Relaxed structures from a DFT study of Cd on Sb's site in Sb2Te3 (R-3m)

They can include metastable forms and reference structures, such as a clean host or a free molecule. Learned potentials proposed many of the starting structures, and made any amorphous part.

A periodic cell (CdSb19Te30, charge -1), relaxed in r2SCAN+rVV10:
50
Lattice="10.7161 -3.7122 0 -4.2864 2.4748 -10.3073 0 14.8487 0" pbc="T T T"
Te 0.035 2.461 -10.291
Te 4.248 2.462 -10.293
Sb -2.159 8.659 -8.353
Sb 2.133 8.667 -8.354
Sb 6.434 8.651 -8.364
Cd 2.124 1.217 -8.254
Sb 6.413 1.221 -8.293
Sb 0.008 4.948 -8.324
Sb 4.259 4.933 -8.333
Sb -0.001 12.392 -8.347
Sb 4.294 12.375 -8.34
Sb -2.113 16.062 -8.347
Te 4.274 0.008 -6.668
Te 2.11 3.707 -6.703
Te 4.264 7.432 -6.666
Te 6.413 11.131 -6.667
Te -2.167 11.159 -6.654
Te -0.044 14.832 -6.682
Te -2.157 3.723 -6.607
Te 6.406 3.738 -6.617
Te -0.031 7.45 -6.639
Te 2.12 11.162 -6.64
Te 6.459 -1.241 -3.712
Te 0.03 2.473 -3.674
Te 4.33 2.463 -3.653
Te 8.59 2.453 -3.689
Te 2.16 6.183 -3.657
Te 6.441 6.173 -3.688
Te 0.023 9.891 -3.689
Te 4.309 9.9 -3.679
Te 8.593 9.922 -3.679
Te 2.167 13.613 -3.683
Sb 8.589 -2.45 -1.976
Sb 6.447 1.236 -1.964
Sb 4.283 4.962 -1.969
Sb 8.559 4.954 -2.003
Sb 2.134 8.646 -1.979
Sb 6.449 8.705 -1.954
Sb 0.002 12.391 -1.992
Sb 4.306 12.377 -1.995
Sb 2.176 1.235 -1.932
Sb -0.03 4.931 -1.94
Te 0.006 0.009 -0.012
Te 2.131 3.723 -0.007
Te 6.432 3.717 -0.007
Te 10.705 3.705 -0.021
Te 4.283 7.427 0
Te 8.561 7.42 -0.015
Te 2.144 11.151 -0.014
Te 6.444 11.186 -0.006

A periodic cell (CdSb37Te57, charge -1), relaxed in r2SCAN+rVV10:
95
Lattice="-4.2864 9.8991 -10.3073 -15.0026 3.7122 0 -4.2864 12.3739 10.3073" pbc="T T T"
Sb -17.155 12.375 -8.33
Sb -12.863 12.376 -8.329
Sb -8.579 12.377 -8.33
Te -4.294 7.421 -6.624
Te -15.007 11.144 -6.623
Te -10.722 11.139 -6.625
Te -6.439 11.139 -6.627
Te -12.867 14.849 -6.625
Te -17.156 14.852 -6.623
Te -8.576 14.858 -6.61
Te -10.714 6.188 -3.683
Te -6.421 6.193 -3.671
Te -17.15 9.91 -3.667
Te -12.858 9.903 -3.683
Te -8.564 9.906 -3.671
Te -4.286 9.902 -3.675
Te -15.012 13.617 -3.663
Te -10.712 13.61 -3.679
Te -6.422 13.603 -3.666
Te -17.148 17.308 -3.658
Te -12.883 17.307 -3.659
Te -8.574 17.32 -3.686
Sb -12.867 4.95 -1.99
Sb -8.562 4.953 -1.978
Sb -15.002 8.667 -1.973
Sb -10.708 8.67 -1.98
Sb -6.415 8.673 -1.952
Sb -17.147 12.385 -1.952
Sb -12.844 12.382 -1.977
Sb -10.731 16.072 -1.978
Sb -6.438 16.083 -1.975
Sb -17.145 19.798 -1.972
Sb -12.869 19.775 -1.987
Sb -8.587 19.794 -1.988
Sb -4.284 4.988 -1.944
Sb -8.543 12.362 -1.941
Sb -19.286 16.073 -1.949
Sb -15.029 16.068 -1.932
Te -10.721 3.709 -0.002
Te -6.433 3.705 -0.01
Te -2.147 3.708 -0.007
Te -12.86 7.424 -0.002
Te -8.576 7.419 0.001
Te -4.294 7.467 0.019
Te -15.005 11.142 0.006
Te -10.72 11.139 -0.006
Te -6.397 11.114 0.02
Te -17.192 14.822 0.032
Te -12.852 14.843 0.007
Te -8.574 14.85 -0.001
Te -19.288 18.56 0.01
Te -14.997 18.56 0.009
Te -10.725 18.555 0.006
Te -21.435 22.273 0.006
Te -17.147 22.27 0.003
Te -12.86 22.276 0.003
Te -8.576 22.268 -0.001
Sb -15.012 6.186 1.974
Sb -10.719 6.184 1.978
Sb -6.434 6.208 2.004
Sb -17.145 9.922 1.995
Sb -12.859 9.894 1.977
Sb -8.552 9.879 2.003
Sb -15.029 13.586 2.009
Sb -10.715 13.602 1.983
Sb -6.413 13.597 2.002
Sb -17.177 17.309 2.004
Sb -12.881 17.309 1.983
Sb -8.582 17.312 1.98
Sb -19.295 21.035 1.979
Sb -15.011 21.027 1.979
Sb -10.727 21.027 1.975
Cd -4.29 9.891 2.077
Te -6.448 8.648 3.644
Te -19.291 16.101 3.649
Te -15.004 8.658 3.679
Te -10.722 8.657 3.68
Te -17.131 12.358 3.653
Te -12.857 12.369 3.686
Te -8.57 12.358 3.698
Te -15.019 16.076 3.704
Te -10.718 16.079 3.688
Te -6.437 16.084 3.684
Te -17.149 19.802 3.687
Te -12.865 19.796 3.686
Te -14.992 11.125 6.635
Te -10.716 11.129 6.622
Te -6.428 11.125 6.619
Te -17.153 14.841 6.616
Te -12.853 14.844 6.622
Te -8.572 14.854 6.629
Te -19.291 18.576 6.631
Sb -15.002 13.608 8.323
Sb -10.703 13.622 8.326
Sb -6.442 13.618 8.326

A periodic cell (CdSb19Te30, charge -1), relaxed in HSE06:
50
Lattice="10.7161 -3.7122 0 -4.2864 2.4748 -10.3073 0 14.8487 0" pbc="T T T"
Te 0.031 2.464 -10.297
Te 4.258 2.467 -10.3
Sb -2.156 8.653 -8.36
Sb 2.137 8.664 -8.363
Sb 6.434 8.65 -8.37
Sb 0 12.392 -8.351
Sb -2.112 16.054 -8.353
Sb 6.415 1.211 -8.296
Sb 0.011 4.942 -8.33
Sb 4.258 4.934 -8.338
Sb 4.301 12.377 -8.349
Cd 2.131 1.215 -8.246
Te 4.308 -0.018 -6.692
Te 2.114 3.741 -6.719
Te 6.407 3.729 -6.654
Te -0.024 7.445 -6.674
Te 4.266 7.432 -6.694
Te 6.412 11.127 -6.695
Te -2.164 11.156 -6.688
Te 2.127 11.163 -6.677
Te -0.064 14.815 -6.703
Te -2.151 3.721 -6.646
Te 6.452 -1.242 -3.672
Te 8.59 2.457 -3.652
Te 6.439 6.169 -3.659
Te 0.012 9.895 -3.658
Te 0.017 2.481 -3.637
Te 4.317 2.464 -3.63
Te 2.161 6.19 -3.632
Te 4.307 9.91 -3.643
Te 8.591 9.922 -3.641
Te 2.166 13.62 -3.646
Sb 8.587 -2.447 -1.967
Sb 6.445 1.239 -1.958
Sb 4.279 4.963 -1.965
Sb 8.552 4.958 -1.995
Sb 2.129 8.646 -1.976
Sb 6.445 8.7 -1.955
Sb 0.005 12.397 -1.981
Sb 4.302 12.381 -1.989
Sb 2.169 1.243 -1.929
Sb -0.027 4.931 -1.933
Te 0.003 0.012 -0.017
Te 2.133 3.724 -0.012
Te 6.433 3.715 -0.008
Te -0.004 7.422 -0.024
Te 4.28 7.423 -0.005
Te 8.562 7.424 -0.019
Te 2.144 11.152 -0.012
Te 6.439 11.175 -0.014

A periodic cell (CdSb19Te30, net moment 1 μB), relaxed in HSE06:
50
Lattice="10.7161 -3.7122 0 -4.2864 2.4748 -10.3073 0 14.8487 0" pbc="T T T"
Te 0.03 2.46 -10.294
Te 4.26 2.471 -10.297
Sb 6.427 8.649 -8.354
Sb 2.126 8.661 -8.353
Sb 6.412 1.209 -8.277
Sb 0.004 4.939 -8.321
Sb 4.248 4.938 -8.32
Sb -2.167 8.653 -8.349
Sb -0.009 12.38 -8.344
Sb 4.298 12.371 -8.343
Sb -2.118 16.053 -8.341
Cd 2.14 1.219 -8.231
Te 4.315 -0.027 -6.683
Te 2.109 3.754 -6.707
Te -0.03 7.45 -6.661
Te 4.26 7.44 -6.67
Te 6.413 11.118 -6.677
Te -2.168 11.155 -6.666
Te 2.127 11.167 -6.67
Te -0.053 14.804 -6.7
Te -2.147 3.715 -6.629
Te 6.407 3.736 -6.631
Te 6.451 -1.246 -3.687
Te 8.587 2.45 -3.663
Te 6.437 6.16 -3.688
Te 0.018 9.894 -3.668
Te 4.303 9.911 -3.669
Te 8.598 9.912 -3.662
Te 2.174 13.623 -3.659
Te 0.015 2.49 -3.638
Te 4.311 2.467 -3.648
Te 2.153 6.203 -3.641
Sb 8.589 -2.453 -1.978
Sb 6.444 1.24 -1.974
Sb 4.279 4.962 -1.978
Sb 8.553 4.96 -2.012
Sb 2.132 8.653 -1.977
Sb 6.448 8.693 -1.977
Sb 0.015 12.402 -1.984
Sb 4.313 12.384 -1.999
Sb 2.176 1.246 -1.935
Sb -0.025 4.939 -1.933
Te 0.008 0.021 -0.017
Te 2.136 3.733 -0.015
Te 6.429 3.711 -0.012
Te -0.002 7.433 -0.025
Te 4.285 7.416 -0.012
Te 8.565 7.424 -0.027
Te 2.143 11.157 -0.009
Te 6.445 11.157 -0.02

A periodic cell (CdSb19Te30, charge -1), relaxed in DD-RSH-CAM:
50
Lattice="10.7161 -3.7122 0 -4.2864 2.4748 -10.3073 0 14.8487 0" pbc="T T T"
Te 0.029 2.464 -10.299
Te 4.26 2.468 -10.301
Sb -2.157 8.656 -8.352
Sb 2.136 8.665 -8.354
Sb 6.434 8.651 -8.362
Sb 6.415 1.214 -8.289
Sb 0.01 4.944 -8.322
Sb 4.258 4.935 -8.331
Sb 0.001 12.392 -8.344
Sb 4.297 12.377 -8.341
Sb -2.114 16.058 -8.346
Cd 2.131 1.217 -8.237
Te 4.309 -0.017 -6.653
Te 2.111 3.744 -6.68
Te 4.265 7.431 -6.663
Te 6.41 11.128 -6.664
Te -2.165 11.157 -6.654
Te -0.069 14.814 -6.667
Te -2.155 3.722 -6.61
Te 6.407 3.733 -6.619
Te -0.027 7.447 -6.641
Te 2.125 11.161 -6.641
Te 6.456 -1.242 -3.708
Te 0.022 2.482 -3.674
Te 4.321 2.464 -3.66
Te 8.593 2.456 -3.686
Te 2.162 6.189 -3.666
Te 6.44 6.168 -3.694
Te 0.015 9.895 -3.692
Te 4.309 9.907 -3.678
Te 8.591 9.92 -3.675
Te 2.167 13.619 -3.681
Sb 8.589 -2.448 -1.978
Sb 6.446 1.238 -1.966
Sb 4.28 4.962 -1.972
Sb 8.554 4.957 -2.003
Sb 2.131 8.646 -1.984
Sb 6.445 8.696 -1.963
Sb 0.005 12.395 -1.99
Sb 4.302 12.38 -1.999
Sb 2.167 1.242 -1.939
Sb -0.024 4.932 -1.943
Te 0.004 0.011 -0.015
Te 2.132 3.723 -0.01
Te 6.433 3.716 -0.008
Te -0.007 7.42 -0.023
Te 4.28 7.424 -0.003
Te 8.561 7.423 -0.018
Te 2.144 11.15 -0.012
Te 6.44 11.174 -0.017

A periodic cell (CdSb19Te30, net moment 1 μB), relaxed in DD-RSH-CAM:
50
Lattice="10.7161 -3.7122 0 -4.2864 2.4748 -10.3073 0 14.8487 0" pbc="T T T"
Te 0.028 2.46 -10.297
Te 4.261 2.471 -10.298
Sb 6.412 1.213 -8.27
Sb 0.003 4.942 -8.314
Sb 4.249 4.938 -8.313
Sb 6.426 8.649 -8.347
Sb -2.167 8.655 -8.341
Sb 2.125 8.663 -8.346
Sb -0.009 12.379 -8.337
Sb 4.295 12.371 -8.336
Sb -2.12 16.056 -8.334
Cd 2.138 1.22 -8.222
Te 2.105 3.758 -6.669
Te -0.06 14.802 -6.664
Te 4.316 -0.028 -6.644
Te -2.151 3.716 -6.594
Te 6.407 3.739 -6.598
Te 4.257 7.44 -6.641
Te -0.032 7.451 -6.629
Te 6.411 11.119 -6.647
Te -2.17 11.156 -6.633
Te 2.125 11.166 -6.637
Te 6.455 -1.246 -3.721
Te 8.591 2.449 -3.696
Te 0.02 2.491 -3.673
Te 4.314 2.466 -3.677
Te 2.155 6.202 -3.673
Te 6.438 6.158 -3.721
Te 0.021 9.894 -3.7
Te 4.305 9.908 -3.701
Te 8.6 9.911 -3.695
Te 2.175 13.625 -3.692
Sb 8.592 -2.455 -1.989
Sb 6.446 1.24 -1.981
Sb 4.28 4.961 -1.985
Sb 8.555 4.959 -2.019
Sb 2.134 8.653 -1.985
Sb 6.449 8.688 -1.986
Sb 0.014 12.4 -1.993
Sb 4.312 12.383 -2.009
Sb 2.174 1.245 -1.944
Sb -0.021 4.941 -1.942
Te 0.01 0.02 -0.015
Te 2.135 3.732 -0.013
Te 6.429 3.711 -0.012
Te -0.005 7.431 -0.024
Te 4.285 7.418 -0.011
Te 8.565 7.425 -0.026
Te 2.144 11.156 -0.009
Te 6.447 11.157 -0.025
